Computed values

Task: estimate the r²SCAN+rVV10 result for C4H6N14Ni (P-1).
Answer: volume 9.8 Å^3/atom
In experiments on C4H6N14Ni (P-1), the volume is 10.23 Å³/atom (293 K, diffraction).

Task: estimate the r2SCAN result for lanthanum nickel phosphide (La2Ni12P7) (P-6).
Answer: volume 12.8 Å^3/atom

Q: What does r²SCAN+rVV10 give for Zr2Sb2S7 (Imm2)?
A: The volume is 25.6 Å^3/atom.

Task: estimate the r2SCAN result for ScPtIn2 (Cmcm).
Answer: volume 20.6 Å^3/atom

Q: What does r2SCAN give for the Y-Ir-Al compound Y3Ir2Al3 (Pnma)?
A: The volume is 21.1 Å^3/atom.

Task: estimate the r2SCAN result for the U-Ni-Al compound UNi4Al (F-43m).
Answer: volume 13.4 Å^3/atom

Q: What does r2SCAN give for the Mg-Zn compound Mg5Zn (P4/mmm)?
A: The volume is 20.9 Å^3/atom.

Task: estimate the r2SCAN result for palladium silver boride (Pd3AgB) (Amm2).
Answer: volume 14.2 Å^3/atom

Q: What does r2SCAN give for Gd2YPt2CuIn3 (Amm2)?
A: The volume is 21.6 Å^3/atom.

Q: What does r2SCAN give for Pd2Pt3Zn2 (C2/m)?
A: The volume is 14.6 Å^3/atom.

Q: What does r2SCAN give for Bi3O4At (P4/mmm)?
A: The volume is 19.8 Å^3/atom.

Task: estimate the r²SCAN+rVV10 result for RbInTe (Cmcm).
Answer: volume 38.6 Å^3/atom

Task: estimate the r²SCAN+rVV10 result for P2Se (Cm).
Answer: volume 25.0 Å^3/atom

Q: What does r²SCAN+U+rVV10 give for cesium rubidium manganese bromide (CsRbMnBr4) (P21/m)?
A: The volume is 36.4 Å^3/atom.

Task: estimate the r2SCAN result for Zr2Zn3Al3 (Pmmm).
Answer: volume 16.6 Å^3/atom

Task: estimate the r2SCAN result for Y2Rh5Zn2Sn (P4/mbm).
Answer: volume 16.8 Å^3/atom